Calculated properties

crystal  symmetry  system  theory  result  observed
cotunnite-type magnesium dihydride  -  -  LDA  computed Eg (direct) 3.088 eV  -
Ga2SSe  -  two-dimensional structure, biaxial strain ε∥ = +0.5%  HSE06@PBE  computed E_gap 3.14 eV  -
3R-silver nickel oxide  R-3m, #166  ε_[11-20] = -1.6%, uniaxial  GGA-PBE  unit-cell parameter a 2.975 Å; cell parameter along the c axis 18.53 Å; theoretical density 7.065 g cm⁻³; average distance from each atom to its closest neighbor 1.986 Å; shortest Ni–neighbor distance in the first coordination shell 1.943 Å; d_max from Ni to its first coordination shell 2.004 Å  unstrained AgNiO2 (R-3m): a = 2.939, c = 18.37 Å (diffraction)
BCNd  I4mm, #107  -  PET-OMat-S (machine-learned potential)  atomic volume 17.3 Å³/atom  -
molybdenum diphosphide (MoP2)  P6_3/mmc, #194  -  r²SCAN  theoretical density 5.793 g cm⁻³; average distance from each atom to its closest neighbor 2.431 Å; unit-cell parameter a 3.954 Å; cell parameter along the c axis 13.37 Å; mean P-site bond distance (CN = 3) 2.408 Å  -
As2Ge2O5  P-3m1, #164  -  rev-vdW-DF2  atomic volume 13.2 Å³/atom  -
gallium sesquiselenide (Ga2Se3)  R-3c, #167  1 GPa  GGA-PBE  atomic volume 22.5 Å³/atom  Ga2Se3 (Cc) at ambient pressure: volume 24.56 Å³/atom (diffraction)
GaAlN2  P3m1  -  GW (G0W0 from PBE)  computed Eg (direct) 4.296 eV  -
In2SeS  P21/m  -  HSE06@PBE  computed E_gap 1.27 eV  -
LiCdH2  P4/mmm  at 5 GPa  r²SCAN  average DOS within approximately ±0.2 eV of the Fermi level 0.155 states/eV per atom; mean Fermi speed 9.542 10⁵ m/s  -
H2SeSn2  C2/m, #12  -  LDA  lowest ω_opt(Γ) (< 0 if imaginary) 37.92 cm⁻¹  -
lanthanum aluminum phosphide La3AlP  Pm-3m, #221  -  GGA-PBEsol  average DOS within approximately ±0.2 eV of the Fermi level 0.660 states/eV per atom; Voigt–Reuss–Hill shear modulus 28.56 GPa; Young's modulus (Voigt–Reuss–Hill average) 72.42 GPa; elastic stiffness c11 138.5 GPa; elastic stiffness c12 8.73 GPa; elastic stiffness c44 15.27 GPa  -
iridium (Ir)  -  -  r²SCAN  B0 379 GPa  bulk modulus 371 GPa (fcc, 298 K, annealed)
copper(I) chromite (CuCrO2)  C2/m, #12  -  GGA-PBE  net magnetization 0.00 Bohr magnetons per atom  -
cadmium mercury zinc sulfide CdHgZn2S4  P3m1, #156  (0001) plane strained biaxially by +2%, remaining dimensions unchanged  PET-MAD-S 1.6 (machine-learned potential)  strain energy Es 7.551 meV atom⁻¹; mean in-plane stress (negative in compression) 2.573 GPa  -
hafnium titanium boride Hf3TiB4  Cmmm, #65  12 GPa  GGA-PBEsol  average DOS within approximately ±0.2 eV of the Fermi level 0.493 states/eV per atom  -